Calculations on zinc-blende aluminum nitride with PET-MAD-S 1.6 (machine-learned potential) yield an average volume per atom of 10.4 Å³/atom. When AlN (P63mc) is measured, the volume is 10.43 Å³/atom (diffraction).
Calculations on Bi$_{3}$As$_{5}$ [R3m] (at 1 GPa) with MACE-MPA-0 (machine-learned potential) (remark: doubtful: it relaxed to a cell whose proportions differ from the given one's by over 8%) yield an average volume per atom of 27.4 Å³/atom.
Calculations on MgCdSSe [P3m1] (+1.2% biaxial strain in the (10-10) plane) with vdW-DF-cx yield an average volume per atom of 26.5 Å³/atom.
With revPBE, we obtain for nickel disilicide (NiSi$_{2}$) [Fm$\bar{3}$m] an average volume per atom of 13.7 Å³/atom. When it is measured, the volume is 13.17 Å³/atom (diffraction).
Calculations on cubic argentous oxide [Pn$\bar{3}$m] with DFT (LDA) yield an average volume per atom of 16.6 Å³/atom. Experiment gives Ag2O (Pn-3m) a volume of 17.50 Å³/atom (diffraction).
Calculations on Ti4AlN3 [P63/mmc] (+1% biaxial strain in the (0001) plane) with DFT-PBEsol yield an average volume per atom of 11.2 Å³/atom. Experiment gives unstrained Ti4AlN3 (P63/mmc) a volume of 11.33 Å³/atom (diffraction).
With rev-vdW-DF2, we obtain for CuSnAl$_{2}$S$_{5}$ [P3m1] an average volume per atom of 18.5 Å³/atom.
With PET-OMat-S (machine-learned potential), we obtain for tantalum metal (Ta) [I4/mmm] an average volume per atom of 18.7 Å³/atom. In experiments on Ta (P-421m), the volume is 18.44 Å³/atom (295 K, diffraction).
Calculations on WGeV [I4mm] with DFT-PBE yield an average volume per atom of 14.7 Å³/atom.
With WC, we obtain for Sn$_{2}$SeS$_{3}$ [R$\bar{3}$m] an average volume per atom of 24.3 Å³/atom.
With DFT-PBEsol, we obtain for KNaFeF$_{4}$ [I4mm] (+1% uniaxial strain along [001]) an average volume per atom of 14.8 Å³/atom.
Calculations on Sn$_{4}$GeS$_{5}$Se$_{5}$ [P3m1] (-1.5% biaxial strain in the (0001) plane) with PET-OMat-S+D3(BJ) (machine-learned potential) yield an average volume per atom of 23.3 Å³/atom.
Calculations on Zn2STe [P3m1] with DFT-r2SCAN yield an average volume per atom of 23.7 Å³/atom.
Calculations on SiGe [R$\bar{3}$m] (-0.75% biaxial strain in the (0001) plane) with optB88-vdW yield an average volume per atom of 21.9 Å³/atom.
With PET-MAD-S 1.6 (machine-learned potential), we obtain for BaCaTi$_{2}$O$_{6}$ [P4/mmm] (at 3 GPa) an average volume per atom of 11.9 Å³/atom.
Calculations on NaLiNb$_{2}$O$_{6}$ [R3] with PET-OMAD-S+D3(BJ) (machine-learned potential) yield an average volume per atom of 11.1 Å³/atom.